First-principles data

Ga3Al2N3As2 (R3m); r2SCAN+rVV10+SOC; computed band-gap energy 0.00 eV
cubic CsCdCl3 (Pm-3m); HSE06; computed band-gap energy 3.20 eV [experiment: CsCdCl3 (P63/mmc): optical gap 4.75 eV (optical absorption)]
Ir$_{2}$NiSi$_{6}$ (P$\bar{3}$m1); mBEEF; computed band-gap energy 0.00 eV
Ba$_{8}$CuAu$_{3}$ (C2/m); HSEsol+SOC; computed band-gap energy 0.00 eV
α-NSe; rev-vdW-DF2; computed band-gap energy 1.49 eV
In$_{5}$NP$_{4}$ (R3m), +3% uniaxial strain along [0001], other dimensions held; HSE06; computed band-gap energy 0.00 eV
ZnSe (P4$_{2}$/mnm); r2SCAN+D3(BJ)-ATM; computed band-gap energy 2.06 eV [experiment: ZnSe (phase not stated): band gap 2.7 eV (300 K, direct; zincblende and wurtzite not distinguished)]
orthorhombic LaGaO3 (Pnma), +3% shear strain between [001] and [010]; DD-RSH-CAM; computed band-gap energy 6.72 eV [experiment: unstrained LaGaO3 (Pnma): band gap 4.4 eV]
Ti2S3Te (P3m1); TPSS; computed band-gap energy 0.00 eV
Mg$_{4}$Rh$_{2}$SnGe (P$\bar{6}$m2); HSE06; computed band-gap energy 0.00 eV
NaLi2BrI2 (I4/mmm), at 3 GPa; HSE06; computed band-gap energy 5.44 eV
Ni$_{7}$Cu (Fm$\bar{3}$m); HSE06; computed band-gap energy 0.00 eV